Al3As7Ga4 (Cm) (ε_biax = +2.4% in the (100) plane) was studied in HSE06@PBE, where its calculated smallest direct gap equals 1.461 eV.
MoTaW (Fmm2) (ε_biax = +3% in the (001) plane) was studied in DFT (LDA), where its density of states within about 0.2 eV of the Fermi level equals 0.478 states/eV per atom, its mean Fermi velocity equals 7.851 10⁵ m/s, its energy relative to the unstrained cell equals 36.31 meV/atom and its mean in-plane stress, positive in tension equals 11.50 GPa.
Within DFT-PBEsol, TaNbW2Si8 (Cmm2) (Cmm2 order with 50% unlike pairs) is found to have a density of states within about 0.4 eV of the Fermi level of 0.247 states/eV per atom.
La2Ti2O7 (Cmc21) (+4.5% shear strain between [001] and [100]) was studied in DFT-PBE, where its mean distance to the nearest neighbour equals 1.973 Å, its shortest distance from O to its first shell of neighbours equals 1.776 Å and its longest distance from O to its first shell of neighbours equals 2.041 Å.
Within DFT-r2SCAN, rock-salt BrCs (ε_biax = -1.5% in the (001) plane) is found to have a calculated band gap of 4.94 eV. Experimentally, unstrained BrCs (Pm-3m) has a band gap of 7.18 eV.
Within DFT-HSE06, a nanosheet of BrCu is found to have an electron affinity of 3.23 eV.
Within MACE-MPA-0+D3(BJ) (machine-learned potential), BInN2 (Pmn2_1) is found to have a lowest optical phonon at the zone centre (negative if imaginary) of 89.13 cm⁻¹.
Within DFT (LDA), NiPt2 (Fm-3m) (remark: without LO-TO splitting) is found to have a top optical phonon of 290 cm-1.
Within DFT-PBE, MgO6Sr2W (I4/m) (-3.6% (001) biaxial strain, out-of-plane dimension fixed) is found to have a lowest optical phonon at the zone centre (negative if imaginary) of 94.52 cm⁻¹, a mean electronic relative permittivity of 4.405, a long-wavelength refractive index (mean over directions) of 2.099 and a birefringence (extraordinary less ordinary index) of 0.022.
C2PbTi4Zn (P-6m2) was studied in DFT (LDA), where its calculated band gap equals 0.00 eV.
Within PET-OMat-S (machine-learned potential), Ge2N2O (Cmc2_1) (uniaxial [001] strain of +1.2%) is found to have a volume of 14.4 Å³/atom. Measurements on unstrained Ge2N2O (Cmc21) find a volume of 13.68 Å³/atom (diffraction).
A nanosheet of As2Se3 (uniaxially strained by +1.6% along a shortest lattice vector, transverse dimensions unchanged) was studied in DFT-PBEsol, where its mean distance to the nearest neighbour equals 2.396 Å, its height between the outermost atoms equals 2.916 Å, its shortest distance from As to its first shell of neighbours equals 2.380 Å and its longest distance from As to its first shell of neighbours equals 2.457 Å.
Within MACE-MPA-0 (machine-learned potential), C3HfNbW (P3m1) is found to have a shear modulus (Hill average) of 171.6 GPa, a Young's modulus (Hill average) of 439.4 GPa, an elastic constant C11 of 547.5 GPa, an elastic constant C12 of 200.8 GPa, an elastic constant C13 of 246.2 GPa and an elastic constant C33 of 521.6 GPa.
CuPt-ordered In0.5Ga0.5Sb (R3m) (ε_biax = -0.75% in the (0001) plane) was studied in DFT-PBE, where its strain normal to the (0001) plane equals 0.380 %.
Within r2SCAN+D3(BJ), Ba2O6SiTi (Fm-3m) (remark: without LO-TO splitting) is found to have a top optical phonon of 724 cm-1.
Al2As2GaP (P3m1) (ε_biax = -1% in the (0001) plane) was studied in DFT-PBEsol, where its energy relative to the unstrained cell equals 2.424 meV/atom and its mean in-plane stress, positive in tension equals -1.741 GPa.
Within DFT-PBEsol, rutile O2V (P4_2/mnm) (uniaxial [100] strain of +2%) is found to have a density of states within about 0.2 eV of the Fermi level of 0.510 states/eV per atom, a spin polarisation near the Fermi level of 81.69 %, a largest spin moment on one atom of 0.799 μB, an energy relative to the unstrained cell of 1.811 meV/atom and a uniaxial stress, positive in tension of 3.134 GPa.
B-O5Ta2 (C2/c) was studied in r2SCAN+rVV10, where its mean electron mass equals 1.97 m_e.
BaHfO6SnSr (Pmmm) (uniaxial [010] strain of +0.8%) was studied in HSE06@PBE, where its calculated smallest direct gap equals 5.329 eV.
Within DFT-PBEsol, B2 AgCl is found to have a mean electronic relative permittivity of 6.263, a long-wavelength refractive index (mean over directions) of 2.503 and a birefringence (extraordinary less ordinary index) of 0.000. When AgCl (NaCl type, Fm-3m) is measured, the electronic permittivity is 4 (infrared reflectivity oscillator fit). When AgCl (chlorargyrite, Fm-3m) is measured, the refractive index is 2.071 (at 589 nm).
Within DFT-PBE, Al2BaO6Ti (P4/mmm) is found to have a hole mass (harmonic mean over directions) of 1.774 m_e.
Within r2SCAN+rVV10, bcc In is found to have a density of states within about 0.2 eV of the Fermi level of 0.434 states/eV per atom, an elastic constant C11 of 39.95 GPa, an elastic constant C12 of 45.30 GPa and an elastic constant C44 of 7.88 GPa.
Within PBEsol+D3, Al2GaP3 (P3m1) (ε_biax = -2.4% in the (0001) plane) is found to have a hole mass (harmonic mean over directions) of 0.299 m_e.
Al2BInN4 (P3m1) was studied in rev-vdW-DF2, where its density equals 3.514 g/cm³, its mean distance to the nearest neighbour equals 1.832 Å, its lattice constant a equals 3.059 Å, its lattice constant c equals 13.74 Å and its mean distance from the In site to its 3 nearest neighbours equals 2.017 Å.